Simulation summary

* ordered Zn0.75Cd0.25S0.5Se0.25Te0.25 (Cm): mBJ hole conductivity effective mass (directional harmonic mean) 0.438 mₑ
* rutile-type silicon dioxide, (100)-oriented surface, film thickness 16.9 Å: LDA EA 4.3 eV; vs experimental value: SiO2 (phase not stated): electron affinity = 0.9 eV
* HfMoN2 (P-6m2), (11-20) surface, 3.6 Å film: r2SCAN E_vac − EF 3.1 eV
* Cd2ZnS2Se (Imm2), (010)-oriented surface, film thickness 12.1 Å: PBEsol mean nearest-neighbor separation 2.392 Å, separation of the film's two opposite outermost atomic planes 10.26 Å, min. internuclear distance 2.291 Å
* ordered MoS0.5Se0.5Te (P3m1), neutral Mo_{Te} (site 1 of 2), periodic cell with 24 atoms: LDA calculated ε(lowest unoccupied) − ε(highest occupied) 0.069 eV
* copper (Cu), (0001) slab, ~8 Å thick, outermost Cu replaced by Rh: PBEsol E_vac − EF 5.6 eV
* NbWC2 (P-6m2), neutral Vac_{W}, periodic cell with 32 atoms: r2SCAN average nearest-neighbor outward relaxation at the defect site 0.013 Å, maximum change in position of a host atom 0.141 Å
* TaNO (C2/m), (001)-oriented surface, film thickness 6.4 Å: PBE EA 4.1 eV
* gamma-zirconium monohydride, (101)-oriented surface, film thickness 5.4 Å: PBE calculated band gap 0.0 eV
* Ga5AlAs6 (R3), neutral As-on-Al antisite, 48-atom cell, from the pure elements: MACE-MPA-0 (machine-learned potential) energy of formation 1.8 eV
* IrPd (P4/mmm): PET-OMat-S (machine-learned potential) bulk modulus B0 250 GPa
* ordered KI0.25Br0.5Cl0.25 (I4/mmm): PBEsol average electron effective mass 0.33 mₑ
* ordered Cs0.5K0.5Br (R-3m), (11-20)-oriented surface, film thickness 9.9 Å: HSE06@PBE calculated band gap 4.9 eV
* ordered PdSi0.75Ge0.25 (Pm): MACE-MPA-0 (machine-learned potential) Voigt–Reuss–Hill shear modulus 55.12 GPa, Young's modulus (Voigt–Reuss–Hill average) 145.4 GPa, highest Γ-point phonon frequency of the simulation cell 313.1 cm-1, mixing enthalpy with respect to Pnma PdSi and Pnma PdGe 4.244 meV/atom, νH 0.319, longitudinal wave speed cL in a polycrystal 5.090 km s⁻¹
* PdNi (C2/m), (100) surface, 17.1 Å film: MEAM (force field) specific surface energy 1.5 J/m²
* CdZn2S3 (I-4m2), (100)-oriented surface, film thickness 5.9 Å: RPBE (remark: doubtful: it includes the strain energy of another functional's geometry) specific surface energy 0.4 J/m²
* BN (P-6m2), C substituting for N (site 1 of 2), 12.5% C: mBJ calculated largest gap near EF 2.460 eV, calculated ε(lowest unoccupied) − ε(highest occupied) 2.069 eV; vs experimental value: undoped BN (P-6m2): optical gap = 6.04 eV (deep-UV cryogenic micro-photoluminescence of the exciton)
* Laves phase Mg2Cu3Si, (10-10)-oriented surface, film thickness 12.9 Å: AM05 (remark: doubtful: it includes the strain energy of another functional's geometry) specific surface energy 1.6 J/m²
* GaTe, neutral Ga-on-Te antisite in a sheet, 36-atom cell, Ga-rich: PET-OMat-S (machine-learned potential) energy of formation 1.2 eV
* BaThBr6 (Pmma), neutral Vac_{Br} (7-fold site), 32-atom supercell, referenced to the pure elements: rVV10 (remark: doubtful: this method may have relaxed the cell to another structure than the given one) energy of formation 3.3 eV
* Li2HfO3 (C2/c), (010) surface, 4.5 Å film: PBEsol EA 2.7 eV
* BiSbSe2Te (R3m), 2D sheet, 2-layer: r2SCAN+D4 (remark: doubtful) ionization potential 5.4 eV
* copper(I) gallium oxide (CuGaO2) (Pna21), (100)-oriented surface, film thickness 13.3 Å: r2SCAN ionization potential 5.0 eV
* Ti2NbAl9 (C2/m), Ga_{Al} (site 1 of 4), 1/18 substitution: optB88-vdW (remark: doubtful: it includes the strain energy of another functional's geometry) substitution energy E_sub 0.1 eV